First-principles data

DFT-r2SCAN predicts that the V$_5$W$_2$Cr (100) surface (I4/mmm) (8.5-Å-thick slab) has a DOS within ~0.2 eV of E$_F$ of 1.109 states/eV per atom.

DFT-PBEsol predicts that YRuZn$_2$ (I4/mmm) has a DOS within ~0.4 eV of E$_F$ of 0.368 states/eV per atom.

DFT-r2SCAN gives a neutral calcium-on-barium antisite defect (Ca$_\text{Ba}$) in Ba$_2$CaRuO$_6$ (I4/m) (supercell of 30 atoms) (remark: not the ground state) a DOS within ~0.4 eV of E$_F$ of 0.333 states/eV per atom, a spin polarization around the Fermi energy of 98.10 %, a total spin moment per cell of 6 Bohr magnetons and a maximum local spin moment of 1.447 Bohr magnetons.

vdW-DF-cx predicts that the (100) surface of CaInO2Cl (C2/m) (21.6 Å film) has a theoretical smallest direct gap of 1.935 eV.

DFT (LDA) gives HfNiGe$_2$ (Pmn2$_1$) a theoretical band-gap energy of 0.0 eV.

DFT-r2SCAN predicts that the La$_2$Rh$_2$Pd (100) surface (P4/mbm) (3.7-Å-thick slab) has a mean distance to the closest neighbouring atom of 2.607 angstrom, a z$_{max}$ − z$_{min}$ of the slab's atomic positions of 1.963 angstrom and a shortest interatomic distance of 2.571 angstrom.

HISS gives chalcopyrite silver indium telluride a theoretical max. energy gap near E$_F$ of 1.273 eV and a theoretical gap between the highest occupied and lowest unoccupied levels of 1.273 eV. As measured, it has a band gap of 1.03 eV.

v2-sregTM predicts that a neutral rhodium-on-palladium antisite defect (Rh$_\text{Pd}$) in Y$_3$RhPd$_2$In$_2$Sn (Cm) (supercell of 27 atoms) has a DOS within ~0.4 eV of E$_F$ of 0.656 states/eV per atom.

DFT-r2SCAN predicts that NaCrF6 (Fm-3m) has a spin polarization around the Fermi energy of 100 % and a maximum local spin moment of 0.983 Bohr magnetons.

r2SCAN+rVV10 gives the WCo$_2$Pt (100) surface (I-4m2) (3.7-Å-thick slab) a total magnetic moment per atom of 0.9 μB per atom.

DFT-HSE06 predicts that CuCdGaS$_3$ (Cm) has a theoretical smallest direct gap of 1.412 eV.

DFT-r2SCAN gives a neutral Te vacancy (4-fold site) in BaMo6Te8 (R-3) (30-atom cell, from the pure elements) an E$_f$ of 2.8 eV.